Calculated properties

Tm$_{2}$LuScO$_{6}$ in R3, #146 by r2SCAN meta-GGA (remark: 4f moments left out) → magnetic moment 0.00 μB per atom
layered lithium chromite in R$\bar{3}$m, #166 by DFT (PBE) → modulus of rigidity 71.6 GPa, Young's modulus of elasticity 180 GPa
BiNiSe in P2$_{1}$3, #198 by r2SCAN meta-GGA → average volume per atom 20.0 Å³ per atom
BaBO$_{2}$Cl in P2$_{1}$, #4 by optB86b-vdW → magnetic moment 0.00 μB per atom
CeIr$_{3}$B$_{2}$ in P6/mmm, #191 by DFT (PBE) → modulus of rigidity 113.1 GPa, Young's modulus of elasticity 294 GPa
Ni$_{5}$Sb$_{2}$ in C2/m, #12 by r2SCAN meta-GGA → average volume per atom 13.3 Å³ per atom [experiment: Ni5Sb2 (C2): volume 13.62 Å³/atom (diffraction)]
NaBiW2O8 in P2/c by HSE06 hybrid DFT → average volume per atom 13.2 Å³ per atom
Rb$_{2}$NaGdCl$_{6}$ in Fm$\bar{3}$m, #225 by r²SCAN+rVV10 → formation energy from the elements -2.45 eV/atom
Cs$_{2}$VO$_{2}$(AsO$_{4}$) in Pmc2$_{1}$, #26 by r2SCAN meta-GGA → magnetic moment 0.00 μB per atom
Mg$_{3}$Fe$_{3}$O$_{8}$ in Imm2, #44 by r²SCAN+U → mass density 4.15 g/cc, signed distance to the hull of all other phases (positive above) 47 meV per atom, DOS(E$_{F}$) 0.22 per eV per atom
CsH$_{3}$ in R3m, #160 by an optimally tuned hybrid with spin-orbit coupling → calculated energy gap 5.73 eV
KF (potassium fluoride) in F$\bar{4}$3m, #216 by r2SCAN meta-GGA → formation energy from the elements -2.80 eV/atom [experiment: KF (Fm-3m): formation enthalpy -563 kJ/mol (298 K)]